crystal & space group & system & functional & remark & result & observed \\
\hline
orthorhombic BaO$_{3}$Pb & - & - & PBEsol & - & D$_{calc}$ 8.330 g/cm³; nearest-neighbor distance averaged over all atoms 2.270 Å; lattice parameter along the a axis 6.020 Å; lattice parameter b 8.512 Å; unit-cell edge length c 6.109 Å; ⟨d$_{NN}$⟩ (Pb site, 6-fold coordination) 2.170 Å & a = 6.007, b = 8.476, c = 6.063 Å (diffraction, on the paper's own axes); BaO3Pb (perovskite type): density 8.352 g/cm³ (X-ray cell volume) \\
Ge$_{7}$Pb & P3m1 & - & PBEsol & - & D$_{calc}$ 5.967 g/cm³; nearest-neighbor distance averaged over all atoms 2.491 Å; lattice parameter along the a axis 4.107 Å; unit-cell edge length c 13.63 Å; ⟨d$_{NN}$⟩ (Pb site, 4-fold coordination) 2.657 Å & - \\
TaW5CN5 & P3m1 & - & r2SCAN & - & D$_{calc}$ 15.26 g/cm³; nearest-neighbor distance averaged over all atoms 2.109 Å; lattice parameter along the a axis 3.208 Å; unit-cell edge length c 14.43 Å; ⟨d$_{NN}$⟩ (W site, 6-fold coordination) 2.225 Å & - \\
Bi$_{2}$Cr$_{3}$Mn$_{3}$ & P$\bar{6}$m2 & - & PBE & - & D$_{calc}$ 9.732 g/cm³; nearest-neighbor distance averaged over all atoms 2.490 Å; lattice parameter along the a axis 5.751 Å; unit-cell edge length c 4.402 Å & - \\
HfO$_{4}$Sn & P2$_{1}$/m & P21/m configuration, 60% heteroatomic pairs & LDA & - & D$_{calc}$ 8.902 g/cm³; nearest-neighbor distance averaged over all atoms 2.027 Å; lattice parameter along the a axis 5.935 Å; lattice parameter b 3.409 Å; unit-cell edge length c 7.113 Å; cell angle beta (conventional cell) 110.5 deg & - \\
CdZnS2 & R3m & - & PBEsol & - & D$_{calc}$ 4.580 g/cm³; nearest-neighbor distance averaged over all atoms 2.371 Å; lattice parameter along the a axis 3.941 Å; unit-cell edge length c 19.56 Å; smallest separation between any cadmium atom and another atom 2.485 Å & - \\
fluorite-type SnO2 & Fm-3m & - & PBE & - & D$_{calc}$ 7.352 g/cm³; nearest-neighbor distance averaged over all atoms 2.228 Å; lattice parameter along the a axis 5.144 Å; ⟨d$_{NN}$⟩ (Sn site, 8-fold coordination) 2.228 Å & SnO2 (P42/mnm): density 7 g/cm³ (288 to 298 K) \\
Ti2Ru4NiAl3 & P4mm & - & PBEsol & - & D$_{calc}$ 7.923 g/cm³; nearest-neighbor distance averaged over all atoms 2.573 Å; lattice parameter along the a axis 3.021 Å; unit-cell edge length c 14.69 Å; ⟨d$_{NN}$⟩ (Ni site, 14-fold coordination) 2.746 Å & - \\
cubic spinel In$_{2}$O$_{4}$Zn & - & uniaxial [110] strain of +1% & PBEsol & - & D$_{calc}$ 6.665 g/cm³; nearest-neighbor distance averaged over all atoms 2.070 Å; minimum first-shell distance around O 2.022 Å; first-shell O bond distance (max.) 2.189 Å; average lateral strain -0.317 % & - \\
AlGa$_{2}$GdO$_{6}$ & Cm & - & PBE & - & D$_{calc}$ 5.755 g/cm³; nearest-neighbor distance averaged over all atoms 1.918 Å; lattice parameter along the a axis 12.60 Å; lattice parameter b 3.221 Å; unit-cell edge length c 6.084 Å; cell angle beta (conventional cell) 101.2 deg & - \\
Ag$_{3}$Ga$_{2}$Zn$_{3}$ & P$\bar{6}$m2 & - & PBEsol & - & D$_{calc}$ 8.780 g/cm³; nearest-neighbor distance averaged over all atoms 2.782 Å; lattice parameter along the a axis 5.650 Å; unit-cell edge length c 4.510 Å; ⟨d$_{NN}$⟩ (Zn site, 12-fold coordination) 2.803 Å & - \\
InPb$_{3}$ & Fm$\bar{3}$m & - & PBE & - & D$_{calc}$ 9.838 g/cm³; nearest-neighbor distance averaged over all atoms 3.430 Å; lattice parameter along the a axis 7.922 Å; ⟨d$_{NN}$⟩ (In site, 8-fold coordination) 3.430 Å & - \\
Bi$_{2}$GeTe$_{4}$ & I$\bar{4}$m2 & - & PBE & - & D$_{calc}$ 6.984 g/cm³; nearest-neighbor distance averaged over all atoms 3.055 Å; lattice parameter along the a axis 6.230 Å; unit-cell edge length c 12.26 Å; ⟨d$_{NN}$⟩ (Bi site, 6-fold coordination) 3.133 Å & Bi2GeTe4 (hexagonal, R-3m): density 7.54 g/cm³ \\
AuCu$_{2}$PdSn$_{2}$ & Cmcm & - & PBE & - & D$_{calc}$ 10.30 g/cm³; nearest-neighbor distance averaged over all atoms 2.694 Å; lattice parameter along the a axis 5.676 Å; lattice parameter b 13.33 Å; unit-cell edge length c 5.692 Å & - \\
GeO$_{6}$Pb$_{2}$ & C222 & - & PBE & doubtful & D$_{calc}$ 4.741 g/cm³; nearest-neighbor distance averaged over all atoms 1.906 Å; lattice parameter along the a axis 5.961 Å; lattice parameter b 10.19 Å; unit-cell edge length c 6.723 Å; ⟨d$_{NN}$⟩ (Pb site, 4-fold coordination) 2.066 Å & - \\
KAsSiO & R3m & - & r2SCAN & - & D$_{calc}$ 2.044 g/cm³; nearest-neighbor distance averaged over all atoms 2.033 Å; lattice parameter along the a axis 4.748 Å; unit-cell edge length c 19.74 Å; mean radius of the first coordination shell around the silicon site 1.561 Å & - \\